* YbCl2 in Pbca: r2SCAN+D3 E_f -2.69 eV per atom; vs lab value: formation enthalpy -800 kJ/mol, or -2.76 eV/atom (298 K)
* Ba3MgSb2O9 in P63/mmc: r2SCAN0 E_f -2.54 eV per atom
* B2 ZrRu: RPBE E_f -0.65 eV per atom; vs lab value: formation enthalpy -150 kJ/mol (calorimetry)
* Fe2(SeO3)3 (iron(III) selenite) in P6_3/m: PBEsol spin contribution to the Fe magnetic moment 3.60 μB
* ZrS3 (zirconium trisulphide) in P2_1/m: BEEF-vdW E_f -1.24 eV per atom; vs lab value: formation enthalpy -619.8 kJ/mol (powder, assessed value from Chemical Thermodynamics of Zirconium)
* δ-CsPbI3 in Pnma: HSEsol computed E_g 3.11 eV
* C14 ScMn2 in P63/mmc: PBEsol volume per atom 13.4 Å3/atom
* A15 Cr3Ir: r2SCAN0 volume per atom 14.8 Å3/atom; vs lab value: volume 12.71 Å³/atom (diffraction)
* rhombohedral tetraboron carbide: r2SCAN volume per atom 7.4 Å3/atom
* Nb5Ga3 in I4/mcm: vdW-DF-cx volume per atom 16.6 Å3/atom; vs lab value: volume 16.78 Å³/atom (diffraction)
* EuZn2P2 in P-3m1: r2SCAN volume per atom 19.7 Å3/atom
* Cs2CdGe3S8 in P2_12_12_1, on the r2SCAN+rVV10 structure: B3LYP computed E_g 3.70 eV; vs lab value: band gap 3.38 eV (orthorhombic)
* FeSi2 in Cmce: PBE0 lattice parameter a 9.770 Å, lattice parameter b 7.647 Å, lattice parameter c 7.724 Å; vs lab value: a = 9.863, b = 7.791, c = 7.833 Å (diffraction, on the paper's own axes)
* stibnite diantimony trisulfide: HSE06, corrected for spin-orbit coupling computed minimum vertical gap between the valence and conduction bands 2.01 eV; vs lab value: smallest direct gap 1.72 eV (single crystal, optical absorption)
* rutile ruthenia: PET-OMat (a learned potential that was trained on PBE), at its own relaxed structure and not DFT's E_f -1.05 eV per atom; vs lab value: formation enthalpy -305 kJ/mol (tetragonal, 298 K)
* PrAlO3 (praseodymium orthoaluminate) in R-3c: RPBE (remark: of the electrons alone, at long wavelengths) n 2.14, n_max − n_min 0.0283
* β-dipotassium chromate: r2SCAN0 (remark: without LO-TO splitting) ω_max(Γ) 1021 cm-1
* L12 scandium trialuminide: r2SCAN+rVV10 lattice parameter a 4.080 Å; vs lab value: a = 4.1 Å (Cu3Au type)
* CuH (cuprous hydride) in P6_3mc: PBE0 computed E_g 2.20 eV
* α-stannous sulfide in Pnma: B3LYP lattice parameter a 12.592 Å, lattice parameter b 3.986 Å, lattice parameter c 4.891 Å; vs lab value: a = 11.19, b = 3.98, c = 4.33 Å (295 K, synchrotron powder XRD, on the paper's own axes)
* CsCl-type LuPd in Pm-3m: BLYP E_f -0.98 eV per atom
* Ni2SiO4 (dinickel orthosilicate) in Fd-3m: r2SCAN+D3 computed E_g 2.65 eV
* natalyite (NaVSi2O6): optB88-vdW stiffness matrix element C33 262 GPa, stiffness matrix element C44 60.4 GPa, stiffness matrix element C66 93.3 GPa
* B1 lanthanum mononitride: B3LYP computed minimum vertical gap between the valence and conduction bands 1.40 eV